crystal, space group, case, method, remark, result, experiment
Au6TeSe6, R-3m, -, r2SCAN+SOC, -, formation energy 0.1 eV/atom, -
AlHg2AgSe2S2, Cm, -, hybrid DFT (HSE06), -, theoretical smallest direct gap 0.930 eV, -
NiNb2Si2, P4/mbm, -, DFT-PBEsol, -, formation energy -0.6 eV/atom, -
Sc3LuN4, P-43m, -, PET-MAD-S 1.6+D3(BJ) (machine-learned potential), -, formation energy -1.9 eV/atom, -
NbGaO4, F-43m, -, DD-RSH-CAM, -, theoretical smallest direct gap 9.342 eV, -
In2As2STe5, R3m, on the lattice of Bi2As2STe5, hybrid DFT (HSE06), -, theoretical smallest direct gap 0.883 eV, -
BaRh2Ge2, I4/mmm, -, hybrid DFT (HSE06), -, theoretical band gap 0.0 eV, -
Zn3Mg2O5, I-4m2, -3% biaxial strain in the (001) plane, DFT (r2SCAN), -, mean lattice thermal conductivity at 300 K 29.90 W/(m K); lattice thermal conductivity across the c axis at 300 K 35.23 W/(m K); mean lattice thermal conductivity at 300 K with a single isotope of each element 32.20 W/(m K), -
B3PAsSb, Imm2, -, vdW-DF, without LO-TO splitting, highest zone-center phonon frequency 692 cm-1, -
TiTa2Nb3, P4/mmm, "+3% uniaxial strain along [110], other dimensions held", DFT-PBEsol, without LO-TO splitting, highest zone-center phonon frequency 202 cm-1, -
TaCo2Al, Fm-3m, -1.5% uniaxial strain along [110], PBEsol+DMFT, -, largest lasting moment of a d shell in the paramagnet 0.483 μB; largest instantaneous moment of a d shell 1.454 μB; mass enhancement of the quasiparticles 1.858, -
hexagonal NbB2, -, -, optB88-vdW, -, density of states within about 0.4 eV of the Fermi level 0.352 states/eV per atom, -
normal spinel Mg2SnO4, Fd-3m, -, SOGGA11, -, formation energy -1.9 eV/atom, -
Cu3Au-type Pt3Ti, -, -1% uniaxial strain along [111], DFT (r2SCAN), -, lattice constant a 3.915 Å; density 17.52 g/cm³; mean distance to the nearest neighbour 2.757 Å; shortest distance from Ti to its first shell of neighbours 2.757 Å; longest distance from Ti to its first shell of neighbours 2.780 Å; mean transverse strain 0.271 %, "unstrained Pt3Ti (L1_2, Pm-3m): a = 3.898 Å (298 K)"
ZnHgBe2Te4, P3m1, -, HISS+SOC, -, mean electron effective mass 0.47 m_e, -
BeCdZn2S4, Cm, -, DFT (r2SCAN), -, theoretical smallest direct gap 2.624 eV, -
SnCuSb2, Cmmm, -, PET-MAD-S 1.6 (machine-learned potential), without LO-TO splitting, highest zone-center phonon frequency 193 cm-1, -
Hg2STe, P-4m2, +2% biaxial strain in the (001) plane, DFT (LDA), -, "energy relative to the unstrained cell 3.041 meV/atom; mean in-plane stress, positive in tension 0.793 GPa", -
CoTiGe, P-62m, -2.4% uniaxial strain along [11-20], DFT (r2SCAN), -, net magnetic moment 0.2 μB/atom, -
K2Cs2OAt2, I4/mmm, -, r2SCAN+D3(BJ), without LO-TO splitting, highest zone-center phonon frequency 266 cm-1, -
PdBaP, P-6m2, -, r2SCAN+rVV10, -, volume 24 Å³/atom, -
GaAlCaTe4, Ama2, -, DFT (r2SCAN), doubtful, static dielectric constant 14, -
Al3NiCo2, C2/m, -, PET-OMat-S (machine-learned potential), -, volume 12 Å³/atom, -
Zn2SnCdTe4, C2/m, -, DFT (r2SCAN), -, lowest optical phonon at the zone centre (negative if imaginary) 34.16 cm⁻¹, -
AlInP2, Pmn2_1, -, DFT (r2SCAN), doubtful: the result may have an error that comes from the set-up or the analysis, mean distance from the P site to its first shell of neighbours 2.428 Å, -
Ni3MnS4, P-43m, -1.5% biaxial strain in the (110) plane, DFT (r2SCAN), -, density 4.555 g/cm³; mean distance to the nearest neighbour 2.154 Å; shortest distance from Mn to its first shell of neighbours 2.140 Å; longest distance from Mn to its first shell of neighbours 2.142 Å; strain normal to the (110) plane 1.347 %, -
Hf2SiGeO8, I-4m2, -, hybrid DFT (HSE06), -, formation energy -3.1 eV/atom, -
stibnite Sb2S3, Pnma, +4.5% biaxial strain in the (001) plane, r2SCAN+D3(BJ), -, lattice constant a 11.97 Å; lattice constant b 4.010 Å; lattice constant c 10.83 Å; density 4.340 g/cm³; mean distance to the nearest neighbour 2.513 Å; shortest distance from Sb to its first shell of neighbours 2.459 Å, "Sb2S3 (Pnma): a = 11.32, b = 3.833, c = 11.233 Å (diffraction, on the paper's own axes); unstrained Sb2S3 (Pnma): density 4.6 g/cm³ (293 K)"
LuNa3I6, R3, -, PET-MAD-S 1.6+D3(BJ) (machine-learned potential), -, shear modulus (Hill average) 6.98 GPa; Young's modulus (Hill average) 18.35 GPa; elastic constant C11 23.61 GPa; elastic constant C12 11.20 GPa; elastic constant C13 13.32 GPa; elastic constant C33 26.88 GPa, -
Hg3MgSe4, P-43m, -, DFT-PBEsol, -, mean lattice thermal conductivity at 300 K 1.032 W/(m K); mean lattice thermal conductivity at 300 K with a single isotope of each element 1.033 W/(m K), -
LuNaCs2Cl6 double perovskite, Fm-3m, -, N12, -, formation energy -2.1 eV/atom, "formation enthalpy -2390 kJ/mol, or -2.48 eV/atom (ideal cryolite (elpasolite), cubic, single crystal, 298 K, solution calorimetry with thermochemical cycle)"
CsKRb2Br4F4, Amm2, -, DFT (r2SCAN), -, mean electron effective mass 1.41 m_e, -